Calculated properties

When HfReSe3Te in Pm is calculated with rVV10, the DOS near EF (about ±0.4 eV) is 0.652 states/eV per atom.
We ran HSEsol on Sc3ZrRu4 in C2/m and found that its DOS near EF (about ±0.4 eV) is 0.466 states/eV per atom.
When Ni8Al2P in Immm (+2.4% uniaxial strain along [100]) is calculated with MACE-MPA-0 (machine-learned potential), the ΔE vs. the undeformed cell is 4.923 meV atom⁻¹ and the applied uniaxial stress (σ > 0 for tension) is 5.637 GPa.
When MoReS4 in P-6m2 (at 1 GPa) is calculated with HLE17, the DOS near EF (about ±0.2 eV) is 0.429 states/eV per atom, the electron spin polarization in an energy window around EF is 70.09 % and the maximum local spin moment is 0.808 μB.
We ran DFT (PBEsol) on Pb4CdS2Te3 in Cm (at 1 GPa) and found that its V/N is 28.4 Å³ per atom.
When ordered Mg1.5Zn0.5Hf2Co3 in Pm is calculated with PET-OMat-S (machine-learned potential), the lowest zone-centre optic mode frequency (negative when imaginary) is 72.02 cm-1.
We ran LAK on RuIrCo in P3m1 (at 12 GPa) and found that its DOS near EF (about ±0.2 eV) is 0.768 states/eV per atom, its electron spin polarization in an energy window around EF is -4.66 % and its maximum local spin moment is 2.173 μB.
When C6HBr2N3O6 in C2 (at 1.5 GPa) is calculated with rVV10, the V/N is 12.8 Å³ per atom. In experiments on C6HBr2N3O6 (C2) at ambient pressure, the volume is 14.61 Å³/atom (296 K, diffraction).
When Mo2VReTe8 in Imm2 is calculated with GW (G0W0@r2SCAN), the theoretical smallest valence-to-conduction band gap at the same k-point is 1.086 eV.
When Zr2PtNi3Si4 in P-4m2 is calculated with r2SCAN meta-GGA, the DOS near EF (about ±0.2 eV) is 0.432 states/eV per atom, the Hill shear modulus is 77.12 GPa, the Young's modulus E in the Hill approximation is 203.8 GPa, the elastic constant C11 is 287.4 GPa, the elastic constant C12 is 114.0 GPa and the elastic constant C13 is 157.1 GPa.
We ran SevenNet-l3i5 (machine-learned potential) on LiRuO3 in R-3 and found that its formation energy from the elements is -1.24 eV/atom.
We ran r2SCAN meta-GGA on Pd2ScTe3 in P-3m1 and found that its formation energy from the elements is -0.60 eV/atom.